Zr<sub>3</sub>Ti<sub>3</sub>N (Fd-3m, no. 227) by DFT (r2SCAN) → max. atomic moment 0.89 Bohr magnetons, saturation magnetization 0.27 T, magnitude of the spin polarization at the Fermi level 3 %, energy gain of the FM state over the most stable alternative spin configuration 36 meV per magnetic atom
Pr<sub>2</sub>Th<sub>3</sub> (R-3m, no. 166) by DFT (r2SCAN) → ratio of the second-largest to the largest principal plasma energy 1, fraction of incident solar radiation absorbed by a flat surface 24 %, −ε<sub>1</sub>/ε<sub>2</sub> at 1064 nm 0.38, R(1064 nm) 75 %, reflectance contrast between polarisations at 1064 nm 5 points
AlSiCN (Pmc21) by DD-r2SCANH → calculated band gap 4.36 eV
Nb<sub>2</sub>Te<sub>2</sub>Se (C2/m, no. 12), (100) face by DFT-LDA → specific surface energy 0.29 J m-2
Sm<sub>2</sub>Ga<sub>2</sub>Te (R-3m, no. 166), (01-18) face by r2SCAN+rVV10 → WF 3.92 eV
beta-GaO(OH) by hybrid DFT (HSE06) → V/N 7.9 A^3/atom [experiment: GaO(OH) (Pnma): volume 8.19 Å³/atom (diffraction)]
MgRh<sub>2</sub>P (Cmcm, no. 63) by DFT (r2SCAN) → calculated band gap 0.00 eV
Y5Mg4Ru4 (I4/m) by DFT (r2SCAN) → bulk modulus B<sub>0</sub> 80 GPa
ZnBeS<sub>2</sub> (R3m, no. 160), (11-20) face by r2SCAN+rVV10 → specific surface energy 0.65 J m-2
SiSe (Cmc2<sub>1</sub>, no. 36) by derived from AMSET without the carriers' screening of phonons (r2SCAN's bands fitted to HSE06's, with spin-orbit coupling), and from the phonons' Boltzmann equation (r2SCAN+rVV10) → dimensionless figure of merit at 600 K, optimized over hole concentration, with the phonon thermal conductivity scaled from 300 K 0.109
ordered Mg<sub>0.5</sub>Cd<sub>0.5</sub>SnP<sub>2</sub> (I-4, no. 82), (105) face by DFT (r2SCAN) (remark: may be polar) → specific surface energy 0.90 J m-2
KAg<sub>3</sub>Zn<sub>2</sub> (P6/mmm, no. 191) by Meep, on r2SCAN → wire-grid polarisation extinction ratio for 193 nm light 4.3 dB, wire grid polarizer transmission (193 nm) 17 %
CaAu<sub>3</sub>In<sub>3</sub> (Pmmn, no. 59) by DFT (r2SCAN) → modulus of elasticity in shear 18 GPa, Young's modulus 50 GPa
ordered Mg<sub>0.25</sub>Hg<sub>0.25</sub>Zn<sub>0.5</sub>S (I-4, no. 82), temperature: 300 by DFT (r2SCAN) → max. principal κ<sub>L</sub> (300 K, BTE, r2SCAN) 3.48 W m-1 K-1, isotopically pure average lattice thermal conductivity at 300 K (r2SCAN, BTE) 3.37 W m-1 K-1, fractional four-phonon contribution to the inverse lifetime of heat-carrying phonons at 300 K from Boltzmann transport theory at the r2SCAN level 24.0 %, Λ at κ<sub>cum</sub>/κ<sub>L</sub> = 0.5 (r2SCAN phonon BTE, 300 K) 115.4 nm, κ<sub>ph</sub>,a (300 K, r2SCAN BTE) 3.48 W m-1 K-1, lattice contribution to the thermal conductivity along b at 300 K (Boltzmann transport, r2SCAN meta-GGA) 3.48 W m-1 K-1
Heusler Co<sub>2</sub>NbAl by r2SCAN, from the optical spectrum → plasma frequency of the conduction electrons 3.04 eV
Sc<sub>3</sub>RuC<sub>4</sub> (Immm, no. 71) by r2SCAN, from the optical spectrum → plasma frequency of the conduction electrons 2.96 eV
CuBSeS (Cc, no. 9), temperature: 300, mass of: Se, mass: 32.1 by Boltzmann equation in r2SCAN, with Se's mass set to 32.1 → off-diagonal share of the phonon thermal conductivity at 300 K from r2SCAN Boltzmann transport with one atomic species assigned a different mass 2.26 %, 4-phonon to total scattering rate ratio τ<sub>4ph</sub>⁻¹/τ<sub>tot</sub>⁻¹ for heat-carrying modes with one element's mass rescaled (phonon BTE, r2SCAN, 300 K) 7.6 %, Λ<sub>50</sub> at 300 K (phonon BTE, r2SCAN, mass of one element changed) 198.5 nm, κ<sub>ph</sub>,a (300 K, r2SCAN BTE, modified mass for one atomic species) 8.90 W m-1 K-1, phonon thermal conductivity along the b axis at T = 300 K from r²SCAN Boltzmann transport calculations with the mass of one atomic species modified 8.56 W m-1 K-1, lattice thermal conductivity along the c axis at 300 K (BTE, r2SCAN, one element's mass modified) 9.90 W m-1 K-1
Al<sub>5</sub>As<sub>3</sub>S<sub>3</sub> (Pmm2, no. 25) by HSEsol, of the electrons alone, at long wavelengths → n<sub>max</sub> − n<sub>min</sub> 0.084, refraction index 2.455
TiNiGa (P-62m) by DFT (r2SCAN) → ratio of the second-largest to the largest principal plasma energy 0.20, fraction of incident solar radiation absorbed by a flat surface 43 %, light transmittance τ<sub>v</sub> of a layer of thickness 10 nm under daylight illumination 17 %, −ε<sub>1</sub>/ε<sub>2</sub> at 633 nm 0.00, R(633 nm) 59 %, reflectance contrast between polarisations at 633 nm 8 points
Mn<sub>2</sub>Co<sub>3</sub>Si (P6<sub>3</sub>/mmc, no. 194) by DFT (PBEsol) → max. atomic moment 2.84 Bohr magnetons, saturation magnetization 0.00 T, magnitude of the spin polarization at the Fermi level 0.00 %, energy gain of the FM state over the most stable alternative spin configuration -154 meV per magnetic atom
Nb8Ru (Fmmm) by r2SCAN+rVV10 → mass density 9.02 g cm⁻³, ΔE vs. competing phases 9 meV per atom, cohesive energy per atom 6.88 eV per atom, Fermi-level density of states 0.96 per eV per atom
InSbTe4 (C2/m) by HSE06+D3 → formation enthalpy -0.12 eV per atom
Fe2SnS4 (Pnma) by Boltzmann equation in r2SCAN (remark: without scattering by spins) → max-to-min anisotropy ratio of the phonon thermal conductivity at 300 K from r²SCAN BTE calculations 1.52, 300 K lattice thermal conductivity (LTC) in the lowest-κ direction from r2SCAN Boltzmann transport calculations 0.78 W m-1 K-1, direction-averaged lattice contribution to the thermal conductivity at 300 K from Boltzmann transport theory at the r2SCAN level 1.01 W m-1 K-1, r²SCAN κ<sub>l</sub>,avg at T = 300 K and grain size d = 50 nm 0.8 W m-1 K-1
Ga2SiS (I-42d) by DFT (r2SCAN) → modulus of elasticity in shear 41 GPa, Young's modulus 102 GPa